formula, symmetry, system, experiment, theory, remark, cell volume per atom [Å³ per atom]
Fe2Ir5Ni2Si, "P4/mmm, no. 123", -, -, PET-OMat-S (machine-learned potential), -, 13
Ruddlesden–Popper Li2SrNb2O7, "I4/mmm, no. 139", +0.5% biaxial strain in the (001) plane, unstrained Li2SrNb2O7 (I4/mmm): volume 11.76 Å³/atom (diffraction), DFT-PBEsol, -, 12
Mn5CoNi, "R3m, no. 160", +2% biaxial strain in the (0001) plane, -, MEAM (force field), -, 12
MgCd3Hg2Te6, "C2, no. 5", -, -, DFT-PBEsol, -, 34
Zr2Se3Te, "P-6m2, no. 187", -, -, rev-vdW-DF2, -, 26
CdTa2Mo, "P4/mmm, no. 123", -, -, DFT (r2SCAN), -, 18
In7GaSe4S4, "P3m1, no. 156", at 1 GPa, -, CHGNet 0.3.0+D3(BJ) (machine-learned potential), -, 26
La2DyAg, I4/mmm, -, -, MACE-MPA-0 (machine-learned potential), -, 31
PtIr2Si2, "P-3m1, no. 164", -, -, PET-OMat-S (machine-learned potential), -, 15
Sc5Pt4Sn, "P4/mmm, no. 123", +1.6% uniaxial strain along [100], -, DFT-PBEsol, "doubtful: the k-mesh, or the interpolation on it, may be too coarse", 18
C8H7NTe2, P21, -, -, r2SCAN+D4, -, 13
In3GaAl2P6, "C222, no. 21", -, -, SevenNet-l3i5 (machine-learned potential), -, 24